1. Ta4GeP3 (space group C2): DFT-LDA (remark: doubtful: it includes the strain energy of another functional's geometry) formation enthalpy -0.77 eV per atom
2. Pd8V3Nb (space group C2/m): HSE06 hybrid DFT formation enthalpy -0.38 eV per atom
3. B3 beryllium telluride: AFQMC compression modulus 62 GPa; vs measured: bulk modulus 66.8 GPa (zinc blende (B3), powder, 300 K)
4. CaRbCsCl4 (space group I4mm): r2SCAN meta-GGA unit-cell edge length a 5.353 Å, lattice parameter c 16.94 Å, ρ_calc 2.738 g/cc, average nearest-neighbor distance ⟨d_NN⟩ 2.879 Å
5. B2NP (space group P-4m2), uniaxially strained by +1% along [001]: r2SCAN+D4 strain energy E_s 1.229 meV/atom, uniaxial stress (tension positive) 4.831 GPa
6. Ca4PCl5 (space group C2/m): r2SCAN meta-GGA (remark: doubtful) direction-averaged hole mass m_h (harmonic mean) 0.875 mₑ
7. ilmenite-type zinc metatitanate (space group R-3), -1.2% isotropic strain within the (0001) plane: LDA+U strain energy E_s 3.959 meV/atom, mean in-plane stress σ_∥ (positive = tensile) -5.257 GPa
8. PbIn2CaBr6 (space group R3), uniaxially strained by -1.5% along [0001]: SevenNet-0 (machine-learned potential) strain energy E_s 0.285 meV/atom, uniaxial stress (tension positive) -0.165 GPa
9. NiRhP (space group F-43m): r2SCAN meta-GGA EPC constant λ 0.271, mean free path l_e of conduction electrons at room temperature 12.58 nm
10. MgSc2CSn (space group P4/mmm): BEEF-vdW lowest zone-center optical phonon frequency (negative if imaginary) 138.7 1/cm
11. BaCaBeSb2 (space group Cmc21): PET-OMat-S (machine-learned potential) (remark: without LO-TO splitting) maximum zone-center phonon frequency (no LO-TO splitting) 343 1/cm
12. Co4As4SeS3 (space group R3): PBE0-1/3 c44 136.0 GPa, largest normal-mode wavenumber at the simulation cell's Brillouin-zone center 420.6 1/cm, Voigt-Reuss-Hill Poisson ratio ν_VRH 0.151, isotropic aggregate V_P 6.697 km s⁻¹, transverse wave speed c_T in a polycrystalline solid 4.294 km s⁻¹, Debye temperature (elastic) 575.1 K
13. SnZnCu2Se3Te (space group Cm): PET-MAD-S 1.6 (machine-learned potential) (remark: without LO-TO splitting) maximum zone-center phonon frequency (no LO-TO splitting) 211 1/cm
14. CaMgAgAuZn (space group C2221): MACE-MPA-0 (machine-learned potential) Hill-averaged shear modulus G_H 10.04 GPa, Young's modulus E in the Hill approximation 28.22 GPa, largest normal-mode wavenumber at the simulation cell's Brillouin-zone center 219.5 1/cm, CaMgAu2Zn–CaMgAg2Zn mixing energy (I-4m2 endmembers as reference) -4.552 meV/atom, Voigt-Reuss-Hill Poisson ratio ν_VRH 0.405, isotropic aggregate V_P 3.077 km s⁻¹
15. Be2Cs2Br5Cl (space group Cm): HSE06 hybrid DFT calculated E_g 6.06 eV
16. ZrBaN2 (space group P4/nmm): DFT-LDA (remark: doubtful: it includes the strain energy of another functional's geometry) formation enthalpy -1.59 eV per atom